DFT results

crystal  space group  system  theory  volume [Å³ per atom]  observed
CdMgSSe  P3m1  +2.4% [11-20] uniaxial strain  PET-OMAD-S (machine-learned potential)  25.5  -
Ba2TiWO6  P4/mmm  -  SevenNet-l3i5 (machine-learned potential)  13.9  -
wurtzite magnesium telluride  P63mc  -  DFT-PBE  34.4  volume = 33.00 Å³/atom (diffraction)
ordered InSe0.5S0.5  R3m  -  r2SCAN+D3(BJ)  28.0  -
ordered Ge0.5Si0.5O2  P21  -1.5% [100] uniaxial strain  DFT-PBEsol  14.6  -
ordered Sn0.5625Si0.4375  Cm  biaxially strained by +1.2% in the (001) plane  MACE-MPA-0+D3(BJ) (machine-learned potential)  27.7  -
zinc selenate  F-43m  -  DFT-PBEsol  16.4  -
Sn2SiGe3  P3m1  biaxially strained by -1% in the (0001) plane  DFT (LDA)  24.5  -